Q: What does PET-OMAD-S (machine-learned potential) give for RbLiZnF₆ (space group P312) (-0.75% axial strain in the [0001] direction)?
A: The volume is 15.5 Å³/atom.

Q: What does DFT-PBEsol give for LuPd₂Ag (space group C2/m)?
A: The volume is 16.8 Å³/atom.

Task: estimate the DFT-r2SCAN result for Sr₂Nb₂Se₇ (space group Cmc2₁).
Answer: volume 28.0 Å³/atom

Task: estimate the PET-OMAD-S (machine-learned potential) result for Hg₃MgS₄ (space group P4̄3m).
Answer: volume 24.5 Å³/atom

Task: estimate the MACE-MPA-0 (machine-learned potential) result for Cd3AsClI2 (space group Pm).
Answer: volume 37.0 Å³/atom

Q: What does DFT (LDA) give for YPd₂In (space group Fm3̄m)?
A: The volume is 18.2 Å³/atom.

Q: What does DFT (LDA) give for zinc-blende SiGe (+3.6% axial strain in the [001] direction)?
A: The volume is 21.1 Å³/atom.

Task: estimate the r2SCAN+rVV10 result for germanium dioxide (GeO₂) (space group Cmc2₁).
Answer: volume 10.7 Å³/atom
Experiment gives GeO2 (P42/mnm) a volume of 9.21 Å³/atom (diffraction).